## C$_{12}$H$_{16}$CdN$_{2}$O$_{8}$ (space group C2/m, monoclinic), under 4.5 GPa
HSE06+D3(BJ) results
volume per atom: 8 A^3/atom
experimental value: C12H16CdN2O8 (C2/m) at ambient pressure: volume 9.86 Å³/atom (293 K, diffraction)

## Lu3MnFeSb3O14 (space group R-3m)
r²SCAN results
remark: not the ground state
volume per atom: 12 A^3/atom